BaAuSb (P63/mmc): calculated and measured properties

Lattice constant a: calculated: PBEsol 4.745 Å; r2SCAN 4.8 Å | measured: 4.746 Å (293 K, diffraction); 4.746 Å (diffraction); 4.75 Å (synchrotron powder X-ray diffraction)
Lattice constant c: calculated: PBEsol 9.22 Å; r2SCAN 9.418 Å | measured: 9.327 Å (synchrotron powder X-ray diffraction)
Volume: calculated: optB86b-vdW 30.59 Å³/atom; r2SCAN+rVV10 30.66 Å³/atom; PBE 31.83 Å³/atom; PET-OMAD-S (machine-learned potential) 30.11 Å³/atom; LDA 29.23 Å³/atom; HSE06 31.17 Å³/atom; PBEsol 30.01 Å³/atom; r2SCAN 31.33 Å³/atom | measured: 30.26 Å³/atom (293 K, diffraction); 30.23 Å³/atom (diffraction)